We ran r²SCAN on B7N3P3As (Imm2) (+0.8% uniaxial strain along [001]) and found that its V/N is 9.3 Å3/atom.
We ran HSE06+BSE on Fr2AsOF5 (I4mm) (at 3 GPa) and found that its binding energy of the lowest Q = 0 exciton is 2.349 eV, its lowest optically allowed excitonic transition energy is 3.021 eV and its refractive index at λ = 589 nm from the Bethe–Salpeter equation is 1.627.
We ran SCAN on tetragonal CdBeSi2As4 (I-4) and found that its calculated direct band gap is 1.497 eV.
When cubic K2SiF6 (Fm-3m) is calculated with r²SCAN, the average electron effective mass is 0.56 m_0.
We ran r²SCAN on tetragonal Ga2Al4IrCe (P4/mmm) and found that its Hill-averaged shear modulus GH is 62.99 GPa, its Young's modulus (Voigt–Reuss–Hill average) is 157.6 GPa, its c11 is 190.6 GPa, its c12 is 60.96 GPa, its c13 is 68.38 GPa and its c33 is 173.8 GPa.
When monoclinic In2PAs (Pm) is calculated with GGA-PBEsol, the V/N is 26.8 Å3/atom.
We ran SG4 on orthorhombic Al4CoRhPt2 (Cmmm) and found that its mean density of states in a window of roughly ±0.2 eV centred on EF is 0.315 states/eV per atom.
We ran MACE-MPA-0 (machine-learned potential) on hexagonal CoHgS2 (P63/mmc) (remark: doubtful: it relaxed to a cell whose proportions differ from the given one's by over 8%) and found that its lowest Γ-point phonon frequency excluding acoustic modes (imaginary reported as negative) is 13.02 1/cm.
We ran GGA-PBEsol on triclinic SnAg2BaSe3Te (P1) (-3% biaxial strain in the (001) plane) (remark: doubtful: the gap is so narrow that the bands may be crossed or inverted) and found that its calculated direct band gap is 0.101 eV.
When hexagonal Zr3N (P6322) is calculated with r2SCAN+rVV10, the V/N is 18.2 Å3/atom.
We ran r²SCAN on orthorhombic KTe (Pbam) and found that its calculated Eg is 1.00 eV.
We ran MACE-MPA-0 (machine-learned potential) on tetragonal Mn4W (I4/m) (remark: doubtful: it relaxed to a cell whose proportions differ from the given one's by over 8%) and found that its E_form is 0.06 eV per atom.
When cubic Ga2Rh (Fm-3m) (on the lattice of RhSn2) is calculated with GGA-PBEsol, the K0 is 21 GPa.
When monoclinic TiSeS4 (P2/m) (-2.4% biaxial strain in the (100) plane) is calculated with rev-vdW-DF2, the V/N is 19.5 Å3/atom.
We ran r²SCAN on monoclinic WMoV4Ti2Si4 (Cm) and found that its E_form is -0.26 eV per atom.
When δ-Ni2Al3 (+1.5% shear strain between [1-100] and [0001]) is calculated with r²SCAN, the mean nearest-neighbour (NN) spacing is 2.417 Å, the shortest Ni–X distance (X in the first shell) is 2.414 Å and the distance from nickel to the furthest atom in its first coordination sphere is 2.721 Å.
We ran HSE on monoclinic AlIn4P2Sb3 (C2) (+3.6% shear strain between [001] and [010]) and found that its average electron effective mass is 0.06 m_0.
When Nb4W2CoNi (R-3m) (+2% biaxial strain in the (0001) plane) is calculated with r²SCAN, the V/N is 16.2 Å3/atom.
When orthorhombic Lu2Ba2Se5 (Ima2) is calculated with GGA-PBEsol, the V/N is 32.0 Å3/atom.
We ran r²SCAN on Y12AlSn3 (P4/mmm) and found that its E_form is -0.39 eV per atom.
When rhombohedral SbAlF6 (R-3) is calculated with r²SCAN, the V/N is 13.3 Å3/atom.
When AuRhGeS4 (Imma) is calculated with HSE, the calculated Eg is 1.43 eV.
We ran GGA-PBEsol on rhombohedral SnAuCu (R-3m) and found that its E_form is -0.04 eV per atom.
When cubic BiAgSr2 (Fm-3m) is calculated with PET-OMAD-S (machine-learned potential), the V/N is 31.1 Å3/atom.
When wolframite-type NbFeO4 (+2% biaxial strain in the (001) plane) is calculated with GGA-PBEsol (remark: doubtful: the gap is so narrow that the bands may be inverted), the harmonic average of the effective mass of holes over crystal directions is 1.048 m_0.
When hexagonal Al3Pd2Y (P6/mmm) is calculated with RPA@r2SCAN, the E_form is -0.90 eV per atom.
When rhombohedral CoIrZr2 (R-3m) is calculated with HSE12s, the mean density of states in a window of roughly ±0.4 eV centred on EF is 0.381 states/eV per atom and the largest single-site spin moment (m_max) is 1.990 Bohr magnetons.
When trigonal SnTaSSe3 (P3m1) is calculated with r2SCAN+rVV10, the calculated Eg is 0.00 eV.
We ran optPBE-vdW on tetragonal Fe3MnHf4 (P4/mmm) (at 8 GPa) and found that its calculated Eg is 0.00 eV.
We ran PET-MAD-S 1.6 (machine-learned potential) on BaAlTe2F (P4/mmm) (on the lattice of BaScTe2F) and found that its K0 is 34 GPa.
When tetragonal TlAlAu2Ti2 (P-4m2) is calculated with GGA-PBEsol (remark: doubtful), the average electron effective mass is 0.58 m_0.
As measured, unstrained FeB4 (Pnnm) has a volume of 7.28 Å³/atom (diffraction). When oP10-FeB4 (+3% biaxial strain in the (001) plane) is calculated with r²SCAN, the V/N is 7.4 Å3/atom.